Benchmark for Li2B4O7 (I41cd)

### Band gap
| source | value | notes |
|---|---|---|
| expt. | 7.3 eV | optical gap, absorption edge |
| an optimally tuned hybrid | 9.91 eV | calculated |
| PBE0 | 8.27 eV | calculated |
| DFT-HSE06 | 7.76 eV | calculated |
| HSE06+D3 | 7.95 eV | calculated |
| DFT-r2SCAN | 6.58 eV | calculated |
| r2SCAN+D4 | 6.75 eV | calculated |
| SCAN | 6.57 eV | calculated |
| vdW-DF-cx | 6.18 eV | calculated |
| DFT-PBEsol | 5.78 eV | calculated |
| PBE+D3 | 6.03 eV | calculated |
| vdW-DF3-opt2 | 5.95 eV | calculated |
| r2SCAN0 | 8.92 eV | calculated |
| AM05 | 5.80 eV | calculated |
| DFT (LDA) | 6.02 eV | calculated |

### Lattice constant a
| source | value | notes |
|---|---|---|
| expt. | 9.47 Å | tetragonal |
| expt. | 9.475 Å | single crystal |
| expt. | 9.479 Å | - |
| DFT-PBEsol | 9.468 Å | calculated |
| DFT-r2SCAN | 9.443 Å | calculated |
| DFT-PBE | 9.56 Å | calculated |
| r2SCAN+D3 | 9.397 Å | calculated |
| DFT (LDA) | 9.319 Å | calculated |
| BLYP | 9.614 Å | calculated |
| r2SCANh | 9.424 Å | calculated |
| B3LYP | 9.519 Å | calculated |
| PBE+D3 | 9.467 Å | calculated |
| revPBE+D3 | 9.461 Å | calculated |
| PBE0 | 9.467 Å | calculated |
| SCAN | 9.425 Å | calculated |
| DFT-HSE06 | 9.467 Å | calculated |
| HSE06+D3 | 9.383 Å | calculated |

### Static dielectric constant
| source | value | notes |
|---|---|---|
| expt. | 8.2 | single crystal, SAW substrate |
| expt. | 9.5 | single crystal, (110) cut, <001> propagation SAW substrate |
| r2SCANh | 6.07 | calculated |
| DFT-r2SCAN | 6.17 | calculated |
| revPBE+D3 | 10.4 | calculated |
| revPBE | 5.67 | calculated |
| PBE0 | 5.48 | calculated |
| DFT-PBE | 5.74 | calculated |
| r2SCAN+rVV10 | 7.2 | calculated |
| r2SCAN+D4 | 6.74 | calculated |
| DFT-PBEsol | 6.2 | calculated |
| DFT-HSE06 | 5.47 | calculated |
| DFT (LDA) | 6.8 | calculated |
| r2SCAN0 | 5.93 | calculated |
| BLYP | 5.63 | calculated |
| HSE06+D3 | 6.35 | calculated |

### C44
| source | value | notes |
|---|---|---|
| expt. | 57.3 GPa | tetragonal |
| expt. | 58.5 GPa | tetragonal (4mm), single crystal |
| AM05 | 52.8 GPa | calculated |
| PBE0 | 57.9 GPa | calculated |
| PBE+D3 | 53.8 GPa | calculated |
| DFT-PBEsol | 52.2 GPa | calculated |
| MS2 | 58 GPa | calculated |
| DFT-r2SCAN | 57.2 GPa | calculated |
| revPBE+D3 | 53.4 GPa | calculated |
| revPBE | 53.1 GPa | calculated |
| DFT-PBE | 53.5 GPa | calculated |
| BLYP | 54.2 GPa | calculated |
| optB88-vdW | 54.7 GPa | calculated |
| DFT (LDA) | 54.3 GPa | calculated |
| DFT-HSE06 | 58 GPa | calculated |
| r2SCANh | 58.5 GPa | calculated |

### Formation energy
| source | value | notes |
|---|---|---|
| expt. | -3390 kJ/mol, or -2.703 eV/atom | formation enthalpy, 298.15 K, National Bureau of Standards selected thermochemical value |
| expt. | -804 kcal/mol, or -2.68 eV/atom | formation enthalpy, 298 K |
| expt. | -803.6 kcal/mol, or -2.681 eV/atom | formation enthalpy, polycrystal, 298 K, solution calorimetry |
| DFT-PBEsol | -2.485 eV/atom | calculated |
| DFT-HSE06 | -2.526 eV/atom | calculated |
| DFT (LDA) | -2.72 eV/atom | calculated |
| vdW-DF2 | -2.632 eV/atom | calculated |
| PBE0 | -2.527 eV/atom | calculated |
| DFT-r2SCAN | -2.589 eV/atom | calculated |
| HSEsol | -2.588 eV/atom | calculated |
| r2SCAN+D4 | -2.609 eV/atom | calculated |
| optB86b-vdW | -2.539 eV/atom | calculated |
| DFT-PBE | -2.422 eV/atom | calculated |
| SCAN | -2.619 eV/atom | calculated |
| B3LYP | -2.656 eV/atom | calculated |
| PET-MAD (a learned potential that was trained on r2SCAN), at its own relaxed structure and not DFT's | -2.599 eV/atom | calculated |
| r2SCAN0 | -2.643 eV/atom | calculated |

### C12
| source | value | notes |
|---|---|---|
| expt. | 1.5 GPa | tetragonal |
| vdW-DF-cx | -6.1 GPa | calculated |
| DFT-PBEsol | -0.6 GPa | calculated |
| HSE06+D3 | -4.6 GPa | calculated |
| optB86b-vdW | -4.6 GPa | calculated |
| optB88-vdW | -3.1 GPa | calculated |
| revPBE+D3 | -5.2 GPa | calculated |
| DFT (LDA) | -6.4 GPa | calculated |
| DFT-r2SCAN | -2 GPa | calculated |
| r2SCAN0 | -1.2 GPa | calculated |
| DFT-HSE06 | 7.5 GPa | calculated |
| PBE0 | 6.8 GPa | calculated |
| vdW-DF2 | 5.4 GPa | calculated |
| BLYP | 15.6 GPa | calculated |
| DFT-PBE | 9 GPa | calculated |